Simulation summary

At the BEEF-vdW level, TaRuP in Pnma (lattice fixed to that of TaFeP) shows a density of states N(E) averaged over approximately E_F ± 0.4 eV of 0.286 states/eV per atom. According to DFT-PBEsol, Ge2Sb2Se5 in Cm (+1.5% uniaxial deformation along [100]) has a cell volume per atom of 25.3 Å³/atom. At the GFN1-xTB (tight binding) level, ordered Ga0.375Al0.625As in Cm (+2.25% uniaxial deformation along [001]) shows an E(ε) − E(0) of 2.750 meV/atom and a tension-positive uniaxial stress of 1.738 GPa. According to DFT-PBEsol, CaMgAl2O5 in Cm has a ΔH_f of -2.99 eV/atom. When KCdCO3F (P-6m2) at ambient pressure is measured, the optical gap is 5.46 eV (powder, UV-vis diffuse reflectance). According to HSE06@PBE, KCdCO3F in P-6m2 (under 3 GPa) has a calculated smallest direct gap of 3.975 eV. According to MACE-MPA-0 (machine-learned potential), Sc2Rh4PbAl in P4/mmm has a lowest optical phonon frequency at Γ (imaginary shown as negative) of 100.8 cm^-1. According to TM, ordered Zr0.75Ti0.25O2 in P-43m (under 2.5 GPa) (remark: doubtful) has an electron band mass of 2.76 m_0. At the DFT (r2SCAN) level, Mn2AgSnS4 in I-4 (remark: doubtful) shows a density of states N(E) averaged over approximately E_F ± 0.2 eV of 0.591 states/eV per atom. According to BEEF-vdW, Nb5MnPt4 in P4/mmm has a calculated E_g of 0.00 eV. As measured, Nb12WO33 (C2) has a = 22.3, b = 3.828, c = 17.749 Å (single crystal, single-crystal X-ray diffraction, on the paper's own axes). According to hybrid DFT (HSE06), Nb12WO33 in C2 (-1% biaxial strain in the (100) plane) has a lattice constant a of 22.50 Å, a lattice parameter b of 3.771 Å, a c lattice constant of 17.60 Å, a crystal density of 4.844 g cm⁻³, an average distance from each atom to its closest neighbor of 1.840 Å and a shortest Nb–neighbor distance in the first coordination shell of 1.768 Å. According to hybrid DFT (HSE06), SrMgNiPdSi2 in P21/m has a density of states N(E) averaged over approximately E_F ± 0.4 eV of 0.330 states/eV per atom. At the vdW-DF2 level, PdCo2Pt5Ni2 in P2/m (-2% uniaxial deformation along [100]) shows a calculated E_g of 0.00 eV. At the LAK level, Cs3FeSe4 in I4/mmm (remark: not the ground state) shows a net spin moment of 0.63 μB/atom. At the DFT-PBEsol level, Y3Ni2Ag3 in P-62m ((0001) in-plane biaxial strain of +1%) (remark: doubtful: the average over energy may be far from the value at the Fermi level itself, and can even change the other way) shows a density of states N(E) averaged over approximately E_F ± 0.2 eV of 0.721 states/eV per atom. According to hybrid DFT (HSE06), LaCu3Sb2 in P-3m1 (remark: doubtful: it includes the strain energy of another functional's geometry) has a ΔH_f of -0.54 eV/atom. According to PET-OMAD-S+D3(BJ) (machine-learned potential), CsNa4Cl5 in Immm has a cell volume per atom of 25.0 Å³/atom.